compound; symmetry; system; functional; remark; result; experiment
Ga5V4O16(PO4)·H2O; P1; -; r2SCAN; -; E_f -2.17 eV per atom; -
ZrSnO3; P21/c; -; r2SCAN; -; "mass density 5.99 g/cm³; energy of cohesion 6.26 eV per atom"; -
GaPaSe4; P4/nbm; -; r2SCAN; -; bulk modulus 24 GPa; -
CuNiTeSe3O10; P1; -; r2SCAN+U+rVV10; -; volume per atom 13.4 Å^3/atom; -
Pt2In3; P-3m1; -; r2SCAN; -; E_f -0.60 eV per atom; -
TaNi2Se3; P21/m; (10-1) surface; r2SCAN+rVV10; -; specific surface energy 0.19 J/m^2; -
Cu2AuAl; I4/mmm; no spin; r2SCAN; -; "mass density 10.72 g/cm³; energy of cohesion 3.94 eV per atom; D(EF) 0.265 per eV per atom"; -
Mo3N2; R-3m; -; r2SCAN; -; "mass density 9.36 g/cm³; ΔE vs. competing phases 13 meV atom⁻¹; energy of cohesion 5.71 eV per atom; D(EF) 0.51 per eV per atom"; -
Ni2Ge(11-20) surface; P63/mmc; -; r2SCAN; on (11−20), with the saddle 0.54 eV below the gas; r2SCAN activation energy for H2S dissociation from the gas phase 0.00 eV; -
BaCuSi2O6; Pc; -; HSE06; -; volume per atom 14.0 Å^3/atom; BaCuSi2O6 (I41/acd): volume = 14.07 Å³/atom (293 K, diffraction)
MgZr12C8O8; R-3m; -; r2SCAN; -; bulk modulus 124 GPa; -
KCoO2; P4/nmm; -; r2SCAN; -; "weighted surface energy of the Wulff shape 0.41 J/m^2; proportion of the equilibrium particle surface occupied by the dominant facet type 55 %; particle flatness (Wulff model) 2.73; equilibrium crystal shape (ECS) elongation 1; sphericity of the Wulff shape 0.77; formation energy E_f of 5 nm NPs -1.405 eV per atom"; -
MnAlB; Cmcm; -; r2SCAN; -; "maximum on-site magnetic moment 2.38 μB; μ_0M_s 0.00 T; spin polarization ratio at the Fermi energy (absolute value) 0.00 %; FM stabilisation energy against the most favourable competing order -98 meV per magnetic atom"; -
Mg4Cd4Zn7GeSe16; P-4; -; HSEsol; -; calculated bandgap 0.73 eV; -
La2PF2; P-3m1; -; r2SCAN; -; "E_surf for the lowest-energy termination of the most easily formed face 0.49 J/m^2; work function of the most stable termination of the lowest-energy surface 1.99 eV"; -
KMn2N2; I4/mmm; -; r2SCAN; -; "mass density 3.88 g/cm³; ΔE vs. competing phases 32 meV atom⁻¹; energy of cohesion 3.81 eV per atom; D(EF) 0.82 per eV per atom"; -
CuInGaO4; P2/m; -; HSE06; -; net magnetization 0.00 μB per atom; -
Mn5Si2; Ibam; -; r2SCAN; -; "maximum on-site magnetic moment 3.43 μB; μ_0M_s 0.11 T; spin polarization ratio at the Fermi energy (absolute value) 39 %; FM stabilisation energy against the most favourable competing order -119 meV per magnetic atom"; -
GdCuHg10Se4S8(101) surface; P1; -; r2SCAN; -; specific surface energy 0.28 J/m^2; -
RbSc3Hf2N6; P-3m1; -; r2SCAN; -; "modulus of elasticity in shear 109 GPa; E 270 GPa"; -
pyrochlore Ca2Ir2O7(111) surface; -; -; RPBE; -; "ΔE_O (RPBE) 1.54 eV; ΔE_Cl (RPBE) -0.61 eV; ΔE_O* − ΔE_Cl* (RPBE) 2.15 eV"; -
BiNb3O10; P-1; -; r2SCAN; -; bulk modulus 114 GPa; -
CaScAl3O7; P-1; -; HSEsol; -; "calculated direct gap Eg^dir 6.24 eV; mass density 2.92 g/cm³; ΔE vs. competing phases 73 meV atom⁻¹"; -
Ca3SiO5; P4/nmm; -; r2SCAN; -; "mass density 3.08 g/cm³; ΔE vs. competing phases 19 meV atom⁻¹; energy of cohesion 6.07 eV per atom"; Ca3SiO5 (phase not stated): density = 3.15 g/cm³
Na23AuSi12O36(2-10) surface; P1; -; r2SCAN; may be polar; specific surface energy 0.60 J/m^2; -
silver subfluoride (Ag2F); P-3m1; -; r2SCAN; -; volume per atom 14.8 Å^3/atom; volume = 14.56 Å³/atom (diffraction)
AgIn(CO3)2; R-3; -; r2SCAN+rVV10; -; volume per atom 11.5 Å^3/atom; -
Sr4Bi2Te(100) surface; I-42d; -; r2SCAN; -; specific surface energy 0.53 J/m^2; -
Hf2In2C(0001) surface; R-3m; sites: 1; RPA, on RPBE's structures; -; H adsorption energy (RPA) 0.27 eV; -
YbIr2Ge2(100) surface; P4/nmm; -; r2SCAN; -; specific surface energy 1.43 J/m^2; -
K2Cu2Ni3AlO12; C2/m; -; r2SCAN; -; volume per atom 13.2 Å^3/atom; -
SrPbS2; I41/amd; neutral vacant sulfur site, S-rich; r2SCAN+rVV10; -; ΔEf 3.69 eV; -